Computed values

| Compound | Space group | observed | Method | Calculated band gap with SOC [eV] |
|---|---|---|---|---|
| MnPd5Au6 | Immm | - | r²SCAN | 0.00 |
| Ag2InSbSe4 | I-4m2 | - | HSE | 0.00 |
| Tl3VSb3Se8 | R-3m | - | r2SCAN+rVV10 | 0.00 |
| Am3SbTe2 | Immm | - | r2SCAN+rVV10 | 0.00 |
| Y3Ir2Ge3 | Cmcm | - | r²SCAN | 0.00 |
| NiPt3Al | Cmcm | - | r²SCAN | 0.00 |
| Hf6WZn5 | Cmmm | - | r²SCAN | 0.00 |
| CaIrGe2Si | I4mm | - | r²SCAN | 0.00 |
| ZnSnAs2 | R3m | ZnSnAs2 (chalcopyrite, I-42d): band gap 0.73 eV (300 K) | HSE | 0.00 |
| Nb12RhAu3 | Pmmm | - | r²SCAN | 0.00 |
| PdPt15Cu4 | P4/mmm | - | r²SCAN | 0.00 |
| Sc3Ru2Ir | P4/mmm | - | r²SCAN | 0.00 |
| PdSb2O6 | P321 | - | r²SCAN | 0.00 |
| PdGeTe | P213 | - | r²SCAN | 0.00 |
| As2TeSe6 | C2/m | - | HSE | 0.00 |
| Ta5Nb4Rh2 | C2/m | - | r²SCAN | 0.00 |
| UB4 | P4/mbm | band gap 0 eV (a metal, no gap) | r²SCAN | 0.00 |
| SrPd3AgAu | P-6m2 | - | r²SCAN | 0.00 |
| Cr2Te2ICl | Pmm2 | - | r2SCAN+rVV10 | 0.00 |
| Tl3U3HfS8 | R-3m | - | r2SCAN+rVV10 | 0.00 |
| Ag2Au6Si | P-62m | - | r²SCAN | 0.00 |
| TiIr4Zn3 | I4/mmm | - | r²SCAN | 0.00 |
| Zr5P2Te4 | R-3m | - | HSE | 0.00 |
| TlAg5Te4 | Immm | - | HSE | 0.00 |